Simulation summary

crystal, symmetry, system, theory, result, measured
ordered CsMg0.5Cd0.5Sb0.75As0.25, No. 42, pressure: 0.5 GPa, r2SCAN, calculated E_g^dir 0.694 eV, -
C16H11ClO, P1, +2.25% uniaxial strain along [010], HISS, calculated E_g^dir 3.419 eV; harmonic average of the effective mass of holes over crystal directions 3.086 m_e, -
C5BCl2MnO5, No. 43, pressure: 2 GPa, HSE06+D3, calculated E_g^dir 5.010 eV, -
YTaN2O, No. 26, pressure: 20 GPa, revPBE0, calculated E_g^dir 3.098 eV, "YTaN2O (alloy, Pnma) at ambient pressure: band gap = 2.1 eV (diffuse reflectance)"
Ca2ZnO3, No. 164, -, r2SCAN, calculated E_g^dir 3.930 eV, -
C6H16Cu2N2O12, No. 2, pressure: 1 GPa, EV93, calculated E_g^dir 0.475 eV, -
Sc2SSe2, No. 71, -, HSE06, calculated E_g^dir 1.903 eV, -
C6H16Ga2Cl4N2, No. 2, -, GLLB-SC, calculated E_g^dir 7.340 eV, -
CaSnO3, P4/mbm, on the lattice of CaZrO3, N12-SX, calculated E_g^dir 3.867 eV; median of the energy distribution of optical transitions 9.997 eV, -
ordered In0.5Al0.5BP2, No. 156, -, HSE06, calculated E_g^dir 0.607 eV, -
Ti2P2O9, No. 14, "+1.6% [010] uniaxial strain, lateral dimensions fixed", DD-RSH-CAM, calculated E_g^dir 7.337 eV, -
ordered Cs0.5K0.5TiO6I, No. 5, -, HSE06, calculated E_g^dir 3.816 eV, -
K2NaBi, No. 194, -, HSE06, calculated E_g^dir 0.380 eV; Hill-averaged shear modulus G_H 9.24 GPa; E_VRH 22.63 GPa; elastic tensor component C11 29.41 GPa; elastic tensor component C12 8.53 GPa; elastic tensor component C13 5.72 GPa, -
ordered RbSr0.5Ca0.5As0.5P0.5, No. 6, "+3% [100] uniaxial strain, lateral dimensions fixed", PBE0, calculated E_g^dir 2.502 eV, -
TiSn3Se8, -, nanosheet, HSE06, calculated E_g^dir 1.247 eV, -
LaMoN3, No. 11, -1% (001) biaxial strain, HSE06, calculated E_g^dir 2.333 eV, -
K2CaHfSe4, P2/m, -, r²SCAN+rVV10, calculated E_g^dir 1.258 eV, -
C3H5NTe2, No. 2, pressure: 2 GPa, GW (G0W0@HSE06), calculated E_g^dir 3.723 eV, -
Hf2Te3SCl4, No. 8, -, GW (G0W0@r²SCAN), calculated E_g^dir 1.957 eV, -
hexagonal diamond Si, -, -, HSEsol, calculated E_g^dir 1.657 eV, "Si (Fd-3m): smallest direct gap = 3.4 eV (298 K, at Γ)"
scheelite SrWO4, No. 88, -, DD-RSH-CAM, calculated E_g^dir 7.776 eV, -
NaInHfF6, No. 149, +3% (10-10) biaxial strain, WC, calculated E_g^dir 4.476 eV, -
C6H7N3O3, No. 14, -0.8% (001) biaxial strain, HSE06+D3(BJ), calculated E_g^dir 4.167 eV, -
InS, No. 139, pressure: 1.5 GPa, OFR2, calculated E_g^dir 1.312 eV, "InS (Pnnm) at ambient pressure: smallest direct gap = 2.45 eV (single crystal, 290 K, electroreflectance)"
ordered In0.5Al1.5S0.5Te2.5, No. 8, pressure: 4.5 GPa, r2SCAN, calculated E_g^dir 0.791 eV, -
LiN3, No. 166, applied [0001]–[1-100] shear of +2.25%, GW (G0W0@r²SCAN), calculated E_g^dir 7.766 eV, -
C2H6Cd, P21/c, -, mTASK, calculated E_g^dir 5.992 eV, -
C6H8N3O5Re, P-1, -, vdW-DF-cx, calculated E_g^dir 3.308 eV, -
Ga6PAs5, C2, "+3% uniaxial strain along [100], other dimensions held", GW (G0W0@PBEsol), calculated E_g^dir 1.050 eV, -
CdSnZn2O4, No. 10, -, r2SCAN, calculated E_g^dir 1.335 eV, -
Hg3SeTe2, No. 5, -, r2SCAN, calculated E_g^dir 1.003 eV, -
Ca5Bi2O2, No. 123, "under biaxial strain of +3.6% in the (001) plane, other dimensions fixed", evGW0@r²SCAN, calculated E_g^dir 2.393 eV; median of the energy distribution of optical transitions 5.204 eV, -